DFT results

We ran MS-PBEl on Pt5AlGe (P4/mmm) and found that its volume is 15.3 Å³/atom.

We ran HSE on CaNi4SiP2 (P4/mmm) and found that its volume is 13.3 Å³/atom.

We ran GGA-PBEsol on chalcopyrite beryllium silicon nitride (7.5 GPa) and found that its volume is 8.2 Å³/atom. Experimentally, BeSiN2 (Pna21) at ambient pressure has a volume of 8.36 Å³/atom (diffraction).

We ran LDA on hexagonal cadmium(II) sulfide (P6<sub>3</sub>mc, No. 186) and found that its volume is 24.2 Å³/atom. Experimentally, CdS (F-43m) has a volume of 24.81 Å³/atom (diffraction).